{"formula": "monoclinic Ge5C7", "sg": "Cm", "xc": "DFT (r2SCAN)", "mean atomic volume [Å^3/atom]": 12}
{"formula": "Mn2CoNi", "sg": "P4/mmm", "case": "(110) surface, 6.1 Å film", "xc": "DFT (PBE)", "work function [eV]": 4.4}
{"formula": "monoclinic Ga4TeSeS2", "sg": "Cm", "xc": "HSE06@PBE", "calculated VBM–CBM gap [eV]": 1.7}
{"formula": "R-Nb2O5(110) surface", "sg": "C2/m", "case": "11.0 Å thin film", "xc": "LAK", "EA [eV]": 4.1, "experiment": "Nb2O5 (phase not stated): electron affinity 4.33 eV"}
{"formula": "cubic BaSnO3", "sg": "Pm-3m", "xc": "DFT (PBE)", "mean atomic volume [Å^3/atom]": 15, "experiment": "volume 13.87 Å³/atom (diffraction)"}
{"formula": "rhombohedral PbSnSSe(11-20) surface", "sg": "R3m", "case": "4.2 Å thin film", "xc": "DFT (PBEsol)", "ionisation energy [eV]": 4.7}
{"formula": "orthorhombic CdCO3", "sg": "Pnma", "xc": "MACE-MPA-0 (machine-learned potential)", "E_f [eV per atom]": -1.5, "experiment": "CdCO3 (otavite, R-3c): formation enthalpy -750.6 kJ/mol (298 K)"}
{"formula": "PdPt2Ni3Ge2Si", "sg": "Pm", "xc": "DFT (r2SCAN)", "remark": "doubtful: it includes the strain energy of another functional's geometry", "mixing energy relative to Pt3Ni3Ge2Si and Pd3Ni3Ge2Si in the Pm structure [meV atom⁻¹]": -14.71}
{"formula": "orthorhombic Ti2AlAs", "sg": "Imm2", "xc": "MACE-MPA-0 (machine-learned potential)", "remark": "without LO-TO splitting", "ω_max(Γ) [1/cm]": 255}
{"formula": "PtSn4-type IrSn4(110) surface", "case": "8.5 Å thin film", "xc": "RPBE", "remark": "doubtful: it includes the strain energy of another functional's geometry", "γ_surf [J/m²]": 0.6}
{"formula": "orthorhombic CrZn3As2Cl2", "sg": "Cmm2", "case": "neutral As vacancy, 32-atom supercell, elemental reference states", "xc": "DFT (PBEsol)", "E_form [eV]": 1.6}
{"formula": "3R-WS2", "sg": "R3m", "case": "sheet, 1 layer", "xc": "DFT-LDA", "remark": "doubtful", "electron effective mass [m_e]": 0.33}
{"formula": "HfTi2N3", "sg": "P-3m1", "case": "(10-10) surface, 5.3 Å film", "xc": "BLYP", "mean density of states in a window of roughly ±0.2 eV centred on EF [states/eV per atom]": 0.519}
{"formula": "WMoGeSi3", "sg": "Amm2", "case": "(010) surface, 6.8 Å film", "xc": "r2SCAN+rVV10", "mean density of states in a window of roughly ±0.2 eV centred on EF [states/eV per atom]": 0.691}
{"formula": "trigonal Pb3S2Se", "sg": "P-3m1", "xc": "BLYP", "remark": "doubtful: it includes the strain energy of another functional's geometry", "E_f [eV per atom]": -0.5}
{"formula": "tetragonal CaSnPb2", "sg": "P4/mmm", "xc": "MS2", "mean density of states in a window of roughly ±0.4 eV centred on EF [states/eV per atom]": 0.443}
{"formula": "Ni2GaAs", "sg": "Pmn21", "xc": "PET-OMat-S (machine-learned potential)", "E_f [eV per atom]": -0.3}
{"formula": "hexagonal HfMn2", "sg": "P63/mmc", "xc": "DFT (r2SCAN)", "remark": "doubtful: a missing or small moment may come from starting with too little spin, or none", "mean density of states in a window of roughly ±0.4 eV centred on EF [states/eV per atom]": 1.220}
{"formula": "tetragonal FeTe", "sg": "P4/nmm", "case": "2D form, number of layers: 2", "xc": "rev-vdW-DF2", "work function [eV]": 4.6, "experiment": "FeTe (P4/nmm): work function 4.43 eV (film, 10 layers, (001) face, UPS)"}
{"formula": "YNbO4", "sg": "P2/c", "case": "(010) surface, 10.8 Å film", "xc": "DFT (PBEsol)", "ionisation energy [eV]": 7.1}
{"formula": "monoclinic TaNbCN(010) surface", "sg": "Cm", "case": "6.0 Å thin film", "xc": "DFT (r2SCAN)", "mean density of states in a window of roughly ±0.2 eV centred on EF [states/eV per atom]": 0.615}
{"formula": "CuPt-ordered In2AsSb(11-20) surface", "case": "8.9 Å thin film", "xc": "r2SCAN+D3(BJ)", "remark": "doubtful: it includes the strain energy of another functional's geometry", "γ_surf [J/m²]": 0.6}
{"formula": "monoclinic Sn2Ge2SSe3", "sg": "Pm", "xc": "rVV10", "lattice parameter a [Å]": 9.022, "b lattice parameter [Å]": 4.047, "c [Å]": 11.49, "cell angle beta (conventional cell) [deg]": 90.03}
{"formula": "orthorhombic TaSbNbAsO10", "sg": "Amm2", "xc": "DFT (PBE)", "remark": "doubtful: the cell and its end members may not have kept one structure", "mixing energy relative to Ta2NbAsO10 and Sb2NbAsO10 in the Amm2 structure [meV atom⁻¹]": -2.051}